GGA-PBEsol predicts that ScMnAsO (space group P4/nmm) (spins 90° spiral) has an atomic volume of 13.9 A^3/atom. r²SCAN predicts that BaAg₂TlSe₄ (space group I-42m) has an atomic volume of 27.8 A^3/atom. PET-OMat-S (machine-learned potential) predicts that MoCrIr₆ (space group P4/mmm) (ε_[100] = -3%, uniaxial) has an atomic volume of 14.1 A^3/atom. When unstrained TaSe2 (P63/mmc) is measured, the volume is 21.58 Å³/atom (diffraction). vdW-DF2 predicts that tantalum diselenide (space group R-3m) (ε_[1-100] = +1.6%, uniaxial) has an atomic volume of 26.0 A^3/atom. HSE gives Cd₃SnO (space group Pm-3m) an atomic volume of 20.4 A^3/atom. GGA-PBEsol predicts that CrReO6 (space group P4/mmm) has an atomic volume of 12.5 A^3/atom. DFT-LDA predicts that alpha-nitrogen (space group Pa-3) (Pa-3 starting geometry) has an atomic volume of 17.1 A^3/atom. MACE-MPA-0 (machine-learned potential) predicts that GeSi₅ (space group C222) has an atomic volume of 20.9 A^3/atom. GGA-PBEsol predicts that Zn₂AgS₄ (space group Fd-3m) has an atomic volume of 18.7 A^3/atom. DFT-LDA predicts that RbRhSe₂ (space group R-3m) has an atomic volume of 22.9 A^3/atom. DFT-LDA gives RhSBr (space group P3m1) an atomic volume of 19.4 A^3/atom. GFN1-xTB (tight binding) predicts that Ga₄NP₂As (space group Pm) has an atomic volume of 20.3 A^3/atom.